Computed values

formula	space group	system	theory	result	experiment
SbPO4	P2_1/m, no. 11	tin-for-phosphorus substitution, substitution level 1/4	PBE+D3(BJ)	lattice constant a 4.786 Å; lattice constant b 6.897 Å; lattice constant c 5.177 Å; mean distance from the doped site to its 4 nearest neighbours 1.992 Å; change in volume per atom 4.554 %	-
GaAlP2	R3m, no. 160	sulfur-for-phosphorus substitution (next to 3 Al and 1 P), substitution level 1/14	r²SCAN	lattice constant a 3.837 Å; lattice constant c 19.58 Å; mean distance from the doped site to its 4 nearest neighbours 2.458 Å; change in volume per atom 0.392 %	-
tsumoite (BiTe)	-	tin-for-bismuth substitution (site 3 of 3), substitution level 1/18	PBE+D3(BJ)	lattice constant a 4.403 Å; lattice constant c 23.85 Å; mean distance from the doped site to its 3 nearest neighbours 2.992 Å; change in volume per atom -0.461 %	-
wurtzite BP	P6_3mc, no. 186	germanium-for-phosphorus substitution, substitution level 1/18	PBE	lattice constant a 3.207 Å; lattice constant c 5.331 Å; mean distance from the doped site to its 4 nearest neighbours 2.070 Å; change in volume per atom 0.842 %	-
TlGaSSe	P-6m2	Pb substituting for Ga, 12.5% Pb	rVV10	lattice constant a 3.995 Å; lattice constant c 16.16 Å; mean distance from the doped site to its 4 nearest neighbours 2.998 Å; change in volume per atom 2.818 %	-
FeCoB	Fmmm, no. 69	-	PBEsol	lattice constant a 4.127 Å; lattice constant b 6.940 Å; lattice constant c 7.135 Å; density 8.164 g/cm³; mean distance to the nearest neighbour 2.105 Å; shortest distance between two atoms 2.064 Å	-
Ti3Pb	P6_3/mmc, no. 194	magnesium-for-lead substitution, 25% Mg-doped, under +1.2% (0001) epitaxial strain	PBEsol	lattice constant a 5.974 Å; lattice constant c 4.693 Å; mean distance from the doped site to its 12 nearest neighbours 2.957 Å; change in volume per atom -0.238 %	-
CaPbTe2	R-3m, no. 166	-	PBEsol	lattice constant a 4.507 Å; lattice constant c 22.26 Å; density 6.391 g/cm³; mean distance to the nearest neighbour 3.180 Å; shortest distance between two atoms 3.163 Å	-
Cd3Se2S	Imm2	-	PBE	lattice constant a 4.322 Å; lattice constant b 12.97 Å; lattice constant c 6.109 Å; density 5.112 g/cm³; mean distance to the nearest neighbour 2.611 Å; shortest distance between two atoms 2.573 Å	-
RuNiSi2	P21	under -2% of biaxial strain in the (001) plane	PBEsol	lattice constant a 4.468 Å; lattice constant b 4.510 Å; lattice constant c 4.652 Å	-
ZnPS3	C2/m, no. 12	-	PBE+D3(BJ)	lattice constant a 5.924 Å; lattice constant b 10.26 Å; lattice constant c 6.647 Å	a = 5.958, b = 10.325, c = 6.765 Å (monoclinic layered, single crystal, single-crystal XRD, on the paper's own axes)
Mg3ZnO4	Pm-3m, no. 221	-	PBE	lattice constant a 4.276 Å	-
InGaSc2N4	P3m1, no. 156	carbon-for-nitrogen substitution (next to 3 In and 1 Sc), substitution level 1/16	r²SCAN	lattice constant a 3.457 Å; lattice constant c 10.84 Å; mean distance from the doped site to its 4 nearest neighbours 2.177 Å; change in volume per atom 0.744 %	-
Cd2ZnS2Se	Imm2, no. 44	-	PBE	lattice constant a 4.112 Å; lattice constant b 4.146 Å; lattice constant c 17.73 Å; density 4.762 g/cm³; mean distance to the nearest neighbour 2.498 Å; shortest distance between two atoms 2.406 Å	-
hexagonal ReB2	P6_3/mmc, no. 194	-	PBE	lattice constant a 2.912 Å; lattice constant c 7.490 Å	a = 2.899, c = 7.475 Å (powder, 300 K, X-ray diffraction)
CdHfO3	R3c	-	PBEsol	lattice constant a 5.522 Å; lattice constant c 14.33 Å; density 8.925 g/cm³; mean distance to the nearest neighbour 2.082 Å; mean distance from Hf to its 6 nearest neighbours 2.082 Å	-